Simulation summary

[DFT-r2SCAN] trigonal Na2TiF6 (P-31m) (remark: without LO-TO splitting): top zone-centre optical mode = 604 cm⁻¹
[r2SCAN+D3(BJ)] orthorhombic TaWV2S8 (Pmm2), under biaxial strain of +0.8% in the (010) plane: calculated band-gap energy = 0.00 eV
[DFT-r2SCAN] hexagonal CaTe (P63/mmc), at 1.5 GPa, starting from the wurtzite structure: static dielectric constant κ = 7.5
[DFT-r2SCAN] Sr2Cr3As2O2 (I-4m2), -2% biaxial strain in the (001) plane: calculated band-gap energy = 0.00 eV
[DFT-PBEsol] tetragonal Sr4MgAg (P4/mmm): calculated band-gap energy = 0.00 eV
[DFT-PBEsol] orthorhombic Cd2Hg3S3Se2 (Imm2), under biaxial strain of +2.4% in the (001) plane: strain-induced change in total energy = 3.842 meV per atom, average in-plane stress (σ_xx + σ_yy)/2 (tensile > 0) = 0.970 GPa
[HSEsol] tetragonal TaMo4 (I4/m), under biaxial strain of +3.6% in the (001) plane: frequency of the lowest Γ-point optical mode (negative values denote imaginary frequencies) = 146.5 cm⁻¹
[SG4] trigonal In2Ga2As3Sb (P3m1), +1.6% uniaxial deformation along [1-100] (remark: without LO-TO splitting): top zone-centre optical mode = 246 cm⁻¹
[HSE03] monoclinic SrH2PbO2Cl2 (Cm): hole effective mass m_h* harmonically averaged over directions = 1.751 m_e, shear modulus (VRH average) = 11.04 GPa, E_VRH = 29.19 GPa, highest Γ-point phonon frequency of the simulation cell = 3823 cm⁻¹, VRH Poisson's ratio = 0.323, longitudinal wave velocity of the polycrystalline aggregate = 3.048 km s⁻¹
[HSE06+BSE] orthorhombic N (Immm), at a pressure of 6 GPa: ground-state direct-exciton binding energy = 4.483 eV, optical gap (lowest bright exciton) = 7.250 eV, n_BSE(589 nm) = 1.601 [expt.: N2 (solid) at ambient pressure: refractive index 1.22 (4 K)]
[DFT-PBEsol] cubic Pd2GeSi (Fm-3m): cell volume per atom = 14.5 Å3/atom
[DFT (LDA)] cubic Nb3Pd (Pm-3n): cell volume per atom = 16.6 Å3/atom
[rSCAN] tetragonal CaMgBiH (P4/nmm): cell volume per atom = 22.1 Å3/atom
[r2SCAN+SOC] BAl4As4Sb (I-4m2), +3% shear strain between [100] and [001]: calculated band-gap energy = 0.48 eV
[PET-MAD-S 1.6 (machine-learned potential)] Sn3Ge5 (P-4m2), -0.75% biaxial strain in the (110) plane: cell volume per atom = 27.3 Å3/atom
[DFT-r2SCAN] anatase (TiO2), -0.75% uniaxial deformation along [100]: cell volume per atom = 11.4 Å3/atom [expt.: unstrained TiO2 (I41/amd): volume 11.36 Å³/atom (diffraction)]
[GAM] hexagonal CaCu2Al3 (P6/mmm): formation energy per atom = -0.02 eV/atom
[DFT-PBEsol] monoclinic LuYTl2Te3S (Pm): bulk elastic modulus = 34 GPa
[r2SCAN-L] cubic YPt2Sn (Fm-3m): formation energy per atom = -0.89 eV/atom
[HISS+SOC] Hg3Zn2Te5 (R3m): calculated smallest direct gap = 0.516 eV
[DFT-r2SCAN] tetragonal Ba3BeN2S (P4/mmm): hole effective mass m_h* harmonically averaged over directions = 0.794 m_e
[DFT-r2SCAN] orthorhombic PbHg4Se5 (Imm2): formation energy per atom = -0.28 eV/atom
[DFT-PBEsol] tetragonal ZrAgAl2 (P4/mmm), using the ZrCuAl2 cell parameters: intrinsic resistivity at 300 K = 11.2 μΩ·cm
[DFT-PBEsol] tetragonal Zr2N2O (I4/mmm): shear modulus (VRH average) = 38.72 GPa, E_VRH = 107.3 GPa, stiffness matrix element C11 = 189.8 GPa, stiffness matrix element C12 = 131.6 GPa, stiffness matrix element C13 = 128.0 GPa
[DFT-PBEsol] tetragonal AgCuAl2S4 (I-4) (remark: doubtful): average lattice thermal conductivity at 300 K = 2.654 W/(m·K), c-axis lattice thermal conductivity at 300 K = 2.391 W/(m·K), average lattice thermal conductivity of the isotopically pure crystal at 300 K = 2.664 W/(m·K)
[DFT-r2SCAN] Sr2LuPO6 (Fm-3m), started as C2/m: calculated smallest direct gap = 5.612 eV
[DFT-HSE06] Mg2Hg4TeSSe4 (C2/m): calculated band-gap energy = 0.00 eV
[vdW-DF3-opt1] rocksalt SnTe, -0.75% uniaxial deformation along [001] (remark: doubtful; without LO-TO splitting): top zone-centre optical mode = 15 cm⁻¹ [expt.: unstrained SnTe (rock salt, Fm-3m): zone-centre TO phonon 3.2 meV (4 K)]
[PET-OMat-S (machine-learned potential)] tetragonal YMn2Sn2 (I4/mmm) (remark: not the ground state): frequency of the lowest Γ-point optical mode (negative values denote imaginary frequencies) = 73.86 cm⁻¹
[DFT-HSE06] AgZr6Al (P4/mmm): frequency of the lowest Γ-point optical mode (negative values denote imaginary frequencies) = 90.35 cm⁻¹
[r2SCAN+D3(BJ)-ATM] monoclinic K2ThSnSe4 (P2/m): hole effective mass m_h* harmonically averaged over directions = 0.578 m_e
[AM05] orthorhombic SrSn2 (Pnma) (remark: doubtful: it includes the strain energy of another functional's geometry): formation energy per atom = -0.50 eV/atom